{"compound": "C6H12N2PdS4", "space_group": "P-1, No. 2", "system": "-1% biaxial strain in the (100) plane", "method": "HSE06+D3", "lattice constant a [Å]": 6.519, "lattice constant b [Å]": 6.961, "lattice constant c [Å]": 7.525, "density [g/cm³]": 2.026, "mean distance to the nearest neighbour [Å]": 1.274, "shortest distance from Pd to its first shell of neighbours [Å]": 2.310, "measured": "C6H12N2PdS4 (P-1): a = 6.482, b = 7.034, c = 7.68 Å (295 K, X-ray diffraction, on the paper's own axes)"}
{"compound": "V3Fe", "space_group": "Pm-3n", "method": "LDA", "density of states within about 0.2 eV of the Fermi level [states/eV per atom]": 0.818}